DFT results

tetragonal MgCu₂SiTe₄ (space group I4̄2m, tetragonal) | at 0 K, r2SCAN | largest clamped electro-optic coefficient 6.08 pm/V | n³r^S/ε in the optimum orientation (ε ∥ applied field) 15.92 pm/V | largest product of refractive index cubed and clamped Pockels coefficient 170.9 pm/V
monoclinic V₂TiLi₂O₆ (space group C2/m, monoclinic) | r2SCAN+U | E_form -2.67 eV atom⁻¹
tetragonal GaGe₂Sb (space group I4̄2d, tetragonal), temperature: 300 | hybrid DFT (HSE06) | HSE06-BTE ratio of four-phonon to total scattering for heat-conducting modes at T = 300 K 9.3 % | κ-weighted median phonon MFP (HSE06, BTE, 300 K) 226.1 nm
cubic Al₂Ti₃O (space group P4₁32, cubic) | hybrid DFT (HSE06) | calculated band-gap energy 0.00 eV
monoclinic VPaO₅ (space group C2/c, monoclinic) | r2SCAN+rVV10 with the gap of HSE06, with independent particles | film k at 365 nm 0.00 | 365 nm refractive index (RI) of the film 2.26
triclinic Ti₅Bi₄Sr₂O₁₈ (space group P1, triclinic) | hybrid DFT (HSE06) | calculated band-gap energy 3.88 eV
orthorhombic TiCdO₃ (space group Pna2₁, orthorhombic) | hybrid DFT (HSE06) | calculated smallest direct gap 4.03 eV | calculated density 6.30 g/cm³ | signed distance to the hull of all other phases (positive above) 39 meV atom⁻¹; vs experimental value: TiCdO3 (orthorhombic, Pnma): density 6.5 g/cm³ (298 K); TiCdO3 (Pnma): band gap 2.8 eV (powder, diffuse reflectance)
Ca3Ga2O6 (space group I4/mmm) | hybrid DFT (HSE06) | net magnetic moment μ 0.00 μ_B/atom
chalcopyrite BeSiAs₂, (110) surface plane | r2SCAN+rVV10 | IP 5.46 eV
tetragonal BiIn₂Ca (space group P4/mmm, tetragonal) | Meep, on r2SCAN+rVV10 | extinction ratio of the wire-grid polariser at a wavelength of 193 nm 7.0 dB | wire-grid transmission for the passed polarisation at 193 nm 26 %
NaInSe2 (space group I-42d) | hybrid DFT (HSE06) | calculated band-gap energy 2.34 eV
alpha-CsCl (space group Pm3̄m, cubic) | DFT (r2SCAN) | net magnetic moment μ 0.00 μ_B/atom
triclinic TiBiO₄ (space group P1̄, triclinic) | DFT (r2SCAN) | bulk modulus B_0 141 GPa
chalcopyrite SnMgAs₂, temperature: 300 | DFT-PBEsol | largest principal value of the PBEsol BTE lattice thermal conductivity tensor at 300 K 9.29 W/(m K) | average lattice thermal conductivity of the isotopically pure crystal at 300 K (BTE, PBEsol) 8.98 W/(m K) | four-phonon scattering fraction for heat-carrying phonons at 300 K (BTE, PBEsol) 13.1 % | mean free path at which the normalised cumulative κ_ph reaches 0.5 at 300 K in PBEsol BTE calculations 210.7 nm | lattice thermal conductivity along the a axis at 300 K from the Boltzmann transport equation with the PBEsol functional 8.63 W/(m K) | κ_ph,b (300 K, PBEsol BTE) 8.63 W/(m K)
orthorhombic HgAg₂SiO₄ (space group Fmm2, orthorhombic) | r2SCAN+rVV10 with independent particles and HSE06's gap, where absorption reaches 1 per μm (remark: by direct transitions alone, 0.40 eV above the indirect gap) | photon energy at which the absorption coefficient reaches 1 μm⁻¹ 1.57 eV
Th4SiBi3 (space group P2/c), (121) surface | r2SCAN+rVV10 | work function φ 3.54 eV
tetragonal Ga₂MgGeN₄ (space group I4̄2m, tetragonal) | Boltzmann equation in r2SCAN | relative coherence contribution to the lattice thermal conductivity at 300 K (BTE, r2SCAN) 0.14 % | max-to-min anisotropy ratio of the phonon thermal conductivity at 300 K from r²SCAN BTE calculations 1.00 | minimum principal component of κ_ph(300 K) from the BTE at the r²SCAN level 89.17 W/(m K) | mean relative phonon linewidth at 300 K (BTE, r2SCAN) 0.41 % | average κ_L at 300 K (BTE, r2SCAN) 89.29 W/(m K) | isotropically averaged lattice contribution to the thermal conductivity for a crystallite size of 20 nm at 300 K (DFT, r2SCAN) 10.4 W/(m K)
cubic SnPb₇Te₈ (space group Fm3̄m, cubic) | r2SCAN+rVV10 | calculated density 7.93 g/cm³ | signed distance to the hull of all other phases (positive above) 2 meV atom⁻¹ | cohesive energy E_c 3.29 eV atom⁻¹
thortveitite-type Zn₂P₂O₇ | hybrid DFT (HSE06) (remark: without LO-TO splitting) | highest Γ-point phonon frequency 1136 cm^-1
monoclinic V₂CaO₆ (space group C2/m, monoclinic), temperature: 300 | Boltzmann equation in r2SCAN | average κ_L at 300 K (BTE, r2SCAN) 4.17 W/(m K) | minimum over directions of the r2SCAN lattice thermal conductivity (LTC) at 300 K 2.40 W/(m K) | max-to-min anisotropy ratio of the phonon thermal conductivity at 300 K from r²SCAN BTE calculations 2.84 | mean relative phonon linewidth at 300 K (BTE, r2SCAN) 3.73 % | relative coherence contribution to the lattice thermal conductivity at 300 K (BTE, r2SCAN) 13.40 %
D024 TiPd3 (space group P63/mmc) | r2SCAN, from the optical spectrum | intraband plasma frequency 2.36 eV
rhombohedral Ga₁₀ZnO₁₆ (space group R3m, rhombohedral), (101̄1) surface plane | DFT (r2SCAN) (remark: may be polar) | surface energy γ 1.34 J m-2
monoclinic CuPr₂Si (space group P2₁/m, monoclinic) | DFT (r2SCAN) | shear elastic modulus 26 GPa | modulus of elasticity in tension 69 GPa
tetragonal AlNi₁₄Si (space group P4/mmm, tetragonal) | DFT (r2SCAN) | mean atomic volume 10.6 Å³/atom
hexagonal CuAs (space group P6₃/mmc, hexagonal), (101̄0) surface plane | DFT (r2SCAN) | surface energy γ 0.49 J m-2
tetragonal CuCa₂N₂ (space group I4/mmm, tetragonal) | r2SCAN+rVV10 | calculated band-gap energy 0.00 eV
Al2SbP (space group I-42d) | HSEsol | calculated smallest direct gap 1.71 eV | calculated density 3.57 g/cm³ | signed distance to the hull of all other phases (positive above) 34 meV atom⁻¹
tetragonal Al₂Pd₅Gd (space group I4/mmm, tetragonal) | DFT (r2SCAN) | shear elastic modulus 61 GPa | modulus of elasticity in tension 161 GPa
trigonal ThAlSbO₆ (space group P312, trigonal) | hybrid DFT (HSE06) | E_form -2.76 eV atom⁻¹
tetragonal AlFeMn (space group P4/nmm, tetragonal) | r2SCAN+DMFT at 600 K with a fixed double counting | DMFT luminous transmittance of a 10 nm thick metallic film 24 % | PM-phase bandgap E_g in the DMFT calculation of optical spectra 0.0 eV | DMFT optical spectral weight below 0.5 eV relative to band theory 107 % | α_DMFT(λ = 5000 nm) 23.5 per μm | reflectivity at 5000 nm (DMFT) 81 % | DMFT solar absorptance of a flat surface 41.4 %
Na6CdCl8 (space group Fm-3m) | an optimally tuned hybrid (PBE-based, with a spin-orbit correction) | calculated lowest direct band gap minus fundamental band gap from the optimally tuned hybrid 0.00 eV
V4O5(PO4)2 (space group P1) | r2SCAN+U | energy gain of noncollinear order over the lowest collinear state 0.0 meV per magnetic atom | frozen-geometry noncollinear (NCL) energy gain 0.0 meV per magnetic atom | noncoplanar stabilization energy relative to the most stable coplanar or collinear spin configuration 0.0 meV per magnetic atom | energy gain ΔE of the lowest spin order identified, collinear or noncollinear, vs. the candidate's own order 0.0 meV per magnetic atom | net moment per magnetic atom from an unconstrained noncollinear calculation 1.00 μ_B | magnetization allowing for noncollinear spins 0.23 T